Simulation summary

PbGeSi (P-3m1), +2.4% biaxial strain in the (0001) plane
functional: DFT-LDA
density of states within about 0.2 eV of the Fermi level: 0.512 states/eV per atom

Ti₂Mo₅ (C2/m)
functional: DFT (PBEsol)
remark: without LO-TO splitting
top optical phonon: 286 cm-1

KRbLiHgF₆ (I-4m2)
functional: SevenNet-0 (machine-learned potential)
volume: 15.8 Å³/atom

Ga₂Al₂BP₅ (R3m), on the lattice of Ga2Al2BAs5
functional: DFT (PBEsol)
hole mass (harmonic mean over directions): 0.200 m_e

C₇H₅NO₅ (P-1), -0.75% biaxial strain in the (001) plane
functional: rVV10
volume: 9.6 Å³/atom
expt.: unstrained C7H5NO5 (P-1): volume = 10.21 Å³/atom (298 K, diffraction)

MgCd₆ZnS₈ (P-42m), at 1 GPa
functional: LC-ωPBE
calculated smallest direct gap: 7.533 eV

RuCo₃Ni₂ (Amm2)
functional: SevenNet-0 (machine-learned potential)
energy of formation: 0.09 eV/atom

Fe₄Pt₃Co (C2/m)
functional: PET-OMat-S (machine-learned potential)
energy of formation: -0.16 eV/atom